According to PET-MAD-S 1.6+D3(BJ) (machine-learned potential), cotunnite-type ThS₂ has a volume of 21.9 Å³ per atom. Experiment gives it a volume of 22.25 Å³/atom (diffraction). At the PBEsol+D3(BJ) level, the (001) surface of cubic KBH4 (F-43m) (10.0 Å film) (remark: doubtful: it includes the strain energy of another functional's geometry) shows a γ_surf of 0.24 J/m2. At the PBE+D3(BJ) level, a two-dimensional structure of In₂GaSe₂S (Cm, no. 8) (2-layer stack) (remark: doubtful) shows an E_vac − E_VBM of 5.59 eV. At the LDA level, the (100) surface of HfGeO4 (Cmmm) (9.8 Å film) (remark: doubtful: it includes the strain energy of another functional's geometry) shows a γ_surf of 1.27 J/m2. At the rev-vdW-DF2 level, a two-dimensional structure of 3R-MoTe₂ (R3m, no. 160) (number of layers: 1) shows an E_vac − E_VBM of 5.07 eV. In experiments on MoTe2 (P63/mmc), the ionisation energy is 4.9 eV ((0001) face, photoemission). At the non-SCC DFTB+LJ (tight binding) level, a sheet of 3R-MoS2 (R3m) (2 layers) shows a calculated minimum direct energy gap of 2.202 eV. At the PET-OMat-S (machine-learned potential) level, MoRe (R-3m, no. 166) shows a formation energy from the elements of 0.20 eV/atom. At the TPSS level, a sheet of GeSb2S2Te2 (R3m) (1 layer) (remark: doubtful) shows an E_vac − E_VBM of 6.32 eV. According to PET-MAD-S 1.6 (machine-learned potential), the HfNbN₂ (010) surface (C2/m, no. 12) (7.7 Å thick film) has a γ_surf of 2.81 J/m2. At the optB88-vdW level, a neutral native W interstitial (Wᵢ) in NbWS₄ (P-6m2, no. 187) (24-atom host supercell) (remark: doubtful) shows an electronic DOS in a window of about ±0.4 eV centered on the Fermi energy of 0.355 states/eV per atom. According to HSEsol, a neutral Te vacancy (site 1 of 6) in a sheet of InSb3Te6 (20-atom cell) (remark: doubtful) has a CBM depth below vacuum of 4.55 eV. According to PBE, Te on the As site (Te_As) (next to 1 Al and 3 Ga) in CuPt-ordered GaAlAs₂ (R3m, no. 160) (1-in-14 replacement) (remark: doubtful) has a substitutional energy of 0.95 eV.